Task: estimate the PBEsol result for Hg2Zn2SeSTe2 (Pm) (remark: doubtful: it includes the strain energy of another functional's geometry).
Answer: energy of formation -0.28 eV per atom

Task: estimate the PBEsol result for Al<sub>6</sub>AsP<sub>2</sub>Sb<sub>3</sub> (P31m).
Answer: energy of formation -0.25 eV per atom

Q: What does PET-MAD-S 1.6 (machine-learned potential) give for In<sub>3</sub>P<sub>2</sub>As (I4/mmm)?
A: The energy of formation is -0.11 eV per atom.

Q: What does PBE+D3(BJ) give for Cs<sub>2</sub>LiAgCl<sub>4</sub> (P4mm)?
A: The energy of formation is -1.71 eV per atom.

Task: estimate the PET-OMat-S+D3(BJ) (machine-learned potential) result for PbCd<sub>5</sub>Se<sub>3</sub>S<sub>2</sub>Te (Cm).
Answer: energy of formation -0.49 eV per atom

Task: estimate the revPBE result for MnP-type NiSi (remark: doubtful: it includes the strain energy of another functional's geometry).
Answer: energy of formation -0.42 eV per atom
When it is measured, the formation enthalpy is -86.3 kJ/mol, or -0.447 eV/atom.

Q: What does PBE+D3 give for Al2ZnO4 spinel (Fd-3m)?
A: The energy of formation is -2.74 eV per atom.
Experimentally, Al2ZnO4 (Fd-3m) has a formation enthalpy of -2071.1 kJ/mol, or -3.0665 eV/atom (cubic, 298 K).

Task: estimate the MACE-MPA-0 (machine-learned potential) result for HfNbCrN<sub>3</sub> (P3m1).
Answer: energy of formation -1.08 eV per atom

Task: estimate the AM05 result for HfTa<sub>4</sub>C<sub>5</sub> (C2/m) (remark: doubtful: it includes the strain energy of another functional's geometry).
Answer: energy of formation -0.79 eV per atom

Task: estimate the LDA result for Rh<sub>3</sub>Cu<sub>2</sub>Pd (P-62m) (remark: doubtful: it includes the strain energy of another functional's geometry).
Answer: energy of formation 0.19 eV per atom

Q: What does r²SCAN+D3(BJ) give for an ultrathin sheet of monoclinic ordered InTe$_{0.25}$Se$_{0.25}$S$_{0.5}$ (Cm) (1 layer)?
A: The energy of formation is -0.59 eV per atom.

Q: What does PET-OMat-S (machine-learned potential) give for Cd2Zn6S6TeSe (Pm)?
A: The energy of formation is -0.68 eV per atom.

Task: estimate the r2SCAN result for YGaAlN<sub>3</sub> (Cc) (remark: doubtful: it includes the strain energy of another functional's geometry).
Answer: energy of formation -1.36 eV per atom

Task: estimate the PET-MAD-S 1.6+D3(BJ) (machine-learned potential) result for Ga<sub>3</sub>Al<sub>3</sub>AsP<sub>2</sub>Sb<sub>3</sub> (P31m).
Answer: energy of formation -0.35 eV per atom

Q: What does PET-OMAD-S (machine-learned potential) give for SnSe<sub>2</sub> (Fd-3m)?
A: The energy of formation is -0.35 eV per atom.
In the lab, SnSe2 (P-3m1) shows a formation enthalpy of -121.34 kJ/mol.

Q: What does PET-MAD-S 1.6 (machine-learned potential) give for wurtzite GaAs (P6<sub>3</sub>mc)?
A: The energy of formation is -0.43 eV per atom.
As measured, GaAs (F-43m) has a formation enthalpy of -17 kcal/mol (298 K).